Calculated properties

* scandium orthoaluminate (#8), Sc-site Ti (4-fold site), 25% Ti: mBJ computed width of the largest electronic gap close to E$_{F}$ 3.047 eV, computed energy gap between occupied and unoccupied states 1.799 eV
* SrCd (Pm-3m): GGA-PBE atomic volume 34 A^3/atom; vs experiment: volume 32.07 Å³/atom (diffraction)
* scandium aluminum nitride (Sc$_{3}$Al$_{2}$N$_{5}$) (#71): GGA-PBEsol formation enthalpy -1.7 eV atom⁻¹
* InFeO3 (P63/mmc), neutral In vacancy, 30-atom cell, from the pure elements: GGA-PBEsol (remark: doubtful) E$_{form}$ 3.0 eV
* CoCuAl2 (P4/mmm), Cd substituting for Al, 1 in 16: GGA-PBEsol (remark: doubtful: the cells may be in different spin or electronic states, so their differences needn't come from the stated change) unit-cell parameter a 2.863 Å, cell parameter along the c axis 5.983 Å, average nearest-neighbor distance at the 14-coordinate dopant site 2.738 Å, ΔV$_{atom}$/V$_{atom}$ 1.819 %
* hexagonal manganese monoantimonide(10-10) slab, 3.5 Å film: GGA-PBEsol net spin moment 1.8 Bohr magnetons per atom
* tantalum niobium oxide (TaNbO$_{5}$) (#6), Ta-site Zr, 1 in 4: revTPSS (remark: doubtful) cell spin magnetic moment 0.496 μ_B, largest on-site spin moment 0.050 μ_B
* Ni$_{2}$GeSi(001) slab (#11), 11.5 Å film: LDA electronic density of states at the Fermi level N(E$_{F}$) 0.424 states/eV per atom